First-principles data

Q: What does evGW@r2SCAN give for NaCu3Se2 (P-3m1)?
A: The computed lowest direct bandgap is 1.663 eV.

Q: What does GW (G0W0 from r2SCAN) give for SiGe (Imm2) (-2.4% biaxial strain in the (001) plane)?
A: The computed lowest direct bandgap is 1.148 eV.

Q: What does hybrid DFT (HSE06) give for LiTaIrGa (F-43m)?
A: The computed lowest direct bandgap is 2.106 eV and the directional harmonic mean hole mass ⟨1/m_h*⟩⁻¹ is 0.327 m0.

Q: What does AM05 give for ordered YSc0.5In0.5N2 (Cmmm) (pressure: 8 GPa)?
A: The computed lowest direct bandgap is 0.723 eV.

Q: What does DFT (LDA) give for ordered Al1.5In0.5S3 (Cm) (ε_biax = +3% in the (001) plane, all other strains zero)?
A: The computed lowest direct bandgap is 2.240 eV.

Task: estimate the QSGW result for CsRhSe2 (R3m).
Answer: computed lowest direct bandgap 2.340 eV

Q: What does B3PW91 give for ordered ZnGa0.5Al1.5O4 (R-3m) (+1.2% equibiaxial strain in (0001))?
A: The computed lowest direct bandgap is 5.647 eV.

Task: estimate the DFT (PBEsol) result for CdAlSbSe (R3m) (-1% equibiaxial strain in (0001)).
Answer: computed lowest direct bandgap 0.371 eV

Task: estimate the hybrid DFT (HSE06) result for half-Heusler LiZnAs (F-43m) (at 3 GPa).
Answer: computed lowest direct bandgap 1.875 eV
Measurements on LiZnAs (F-43m) at ambient pressure find a band gap of 1.51 eV (300 K, optical absorption edge).

Task: estimate the hybrid DFT (HSE06) result for NaCuSe (Cmcm) (pressure: 4 GPa).
Answer: computed lowest direct bandgap 3.013 eV

Task: estimate the r2SCAN0+SOC result for MgIn2SeS3 (P1).
Answer: computed lowest direct bandgap 3.634 eV

Task: estimate the DD-RSH-CAM result for Ge2N2O (Cmc21) (ε_biax = +1.6% in the (001) plane, all other strains zero).
Answer: computed lowest direct bandgap 5.587 eV

Task: estimate the hybrid DFT (HSE06) result for Al4P2AsSb (Amm2) (+0.75% biaxial strain in the (001) plane).
Answer: computed lowest direct bandgap 1.286 eV

Q: What does HISS give for Cd2BiSbO6 (R-3)?
A: The computed lowest direct bandgap is 4.554 eV, the directional harmonic mean hole mass ⟨1/m_h*⟩⁻¹ is 1.094 m0, the G_Hill is 73.53 GPa, the Hill Young's modulus E_H is 191.9 GPa, the C11 is 297.9 GPa and the C12 is 139.9 GPa.

Q: What does DD-RSH-CAM give for AgBF4 (Cmcm) (lattice parameters set to NaBF4 values)?
A: The computed lowest direct bandgap is 9.561 eV.

Q: What does GW (G0W0 from r2SCAN) give for Sn2Mg2S3Se (Pmm2)?
A: The computed lowest direct bandgap is 1.045 eV.

Task: estimate the PBE0-1/3 result for ordered Mg0.25Cd0.75Se0.25Te0.75 (Pmm2) (uniaxially strained by +1% along [010]).
Answer: computed lowest direct bandgap 2.935 eV

Task: estimate the hybrid DFT (HSE06) result for AgHg2LuSe2S2 (Cm).
Answer: computed lowest direct bandgap 0.898 eV and directional harmonic mean hole mass ⟨1/m_h*⟩⁻¹ 0.874 m0

Task: estimate the DFT (r2SCAN) result for MgAs2 (I4122) (+1.8% shear strain between [110] and [001]).
Answer: computed lowest direct bandgap 1.169 eV

Q: What does TM give for NaRa2O6Cl (Fm-3m)?
A: The computed lowest direct bandgap is 0.777 eV.

Q: What does r2SCANh give for ordered PbS0.25Se0.5Te0.25 (R3m) (ε_biax = +3% in the (11-20) plane, all other strains zero)?
A: The computed lowest direct bandgap is 1.425 eV, the strain energy is 12.26 meV/atom and the average in-plane stress (tensile positive) is 2.028 GPa.

Task: estimate the evGW0@r2SCAN result for Rb2HfBr6 (I4/m).
Answer: computed lowest direct bandgap 5.984 eV

Task: estimate the DFT (PBEsol) result for ordered Ga0.75Al0.25P0.5Sb0.5 (Cmm2).
Answer: computed lowest direct bandgap 0.230 eV

Q: What does hybrid DFT (HSE06) give for K2Na2TiTe4 (C222) (+2% biaxial strain in the (100) plane)?
A: The computed lowest direct bandgap is 2.267 eV, the strain energy is 1.397 meV/atom and the average in-plane stress (tensile positive) is 0.263 GPa.